Computed values

Ta3Os (space group Pm-3n) by GGA-PBEsol => mean atomic volume 16.7 Å³/atom
Pb4SnSTe4 (space group I4/mmm), uniaxial strain ∥ [001]: -2.4% by GGA-PBEsol => strain energy 8.109 meV/atom, uniaxial tensile stress (negative in compression) -3.571 GPa
Cd2MgWO6 (space group P2_1/c) by DD-RSH-CAM => median of the energy distribution of optical transitions 8.649 eV
SrPbH2O2ClBr (space group P3m1) by GLLB-SC => effective mass of electrons 0.61 m0
titanium orthosilicate (space group Cmmm) by WC => calculated E_g^dir 1.119 eV
Na4SeO5 (space group I4) by HSE06 => calculated band-gap energy 3.42 eV
ordered Ba0.75Ca0.25S (space group I4/mmm) by r²SCAN => total energy with respect to the P4/mmm-ordered phase -4.277 meV/atom
Al3S4 (space group C2/m), at the lattice parameters of Sc3S4 by r²SCAN => average nearest-neighbor distance 2.428 angstrom, average distance from the Al site to its 6 nearest neighbors 2.559 angstrom
MgGe2 (space group R-3m) by RPA@r²SCAN (remark: doubtful: it includes the strain energy of another functional's geometry) => E_f -0.04 eV per atom
Fe2Al3 (space group P-3m1), at the lattice parameters of Fe2Ga3 by LDA => density of states within about 0.2 eV of the Fermi energy 1.171 states/eV per atom, spin polarization near the Fermi level -41.31 %, maximum local spin moment 1.225 Bohr magnetons
C4H6N6O3 (space group C2/c), 2 GPa by HSE06+D3 => mean atomic volume 8.6 Å³/atom; vs experimental value: C4H6N6O3 (C2/c) at ambient pressure: volume = 9.76 Å³/atom (100 K, diffraction)
barium sulfide (space group Pm-3m) by DD-r²SCANH => calculated band-gap energy 2.82 eV; vs experimental value: BaS (Fm-3m): band gap = 3.78 eV
Sr2OsRhO6 (space group R-3) by r²SCAN => magnetization M 0.30 μB/atom
C4H9PO4S (space group Pc), uniaxial strain ∥ [001]: +1% by r²SCAN0 => calculated band-gap energy 6.38 eV
ordered Ge0.8Sn0.2S0.2Te0.8 (space group R-3m), 0.5 GPa by HSE06 => calculated E_g^dir 0.171 eV
ScSbS (space group P4/nmm), [001] axis strained by +4.5%, remaining dimensions unchanged by GGA-PBEsol => density of states within about 0.2 eV of the Fermi energy 0.133 states/eV per atom, strain energy 17.21 meV/atom, uniaxial tensile stress (negative in compression) 5.465 GPa
Ga2Al4N3P3 (space group P3m1) by r²SCAN+SOC => mean atomic volume 15.1 Å³/atom
LaIrSbO6 (space group P312), under biaxial strain of -4.5% in the (0001) plane by GGA-PBEsol => optical reflectance for 589 nm light 17.99 %, RI at 589 nm 2.469, extinction coefficient at 589 nm 0.089, RI at 193 nm 2.456, extinction coefficient at 193 nm 1.496
RuGe4 (space group P3_121) by GGA-PBEsol => E_f -0.13 eV per atom
C20H10N2 (space group P-1) by TASK => orientationally averaged effective hole mass (harmonic average) 3.090 m0
LaF2I (space group R-3m), -1.5% biaxial strain in the (0001) plane by HSE06+D3 => mean atomic volume 22.0 Å³/atom
Na2CdCl4 (space group C2/m) by HSE06 => calculated E_g^dir 5.208 eV
GaAlAsBi (space group Pmn2_1) by r²SCAN+rVV10 => mean atomic volume 26.9 Å³/atom
ordered AuTe0.5S0.5 (space group Cmc2_1) by r²SCAN (remark: doubtful: it relaxed to a cell whose proportions differ from the given one's by over 8%) => density of states within about 0.2 eV of the Fermi energy 0.151 states/eV per atom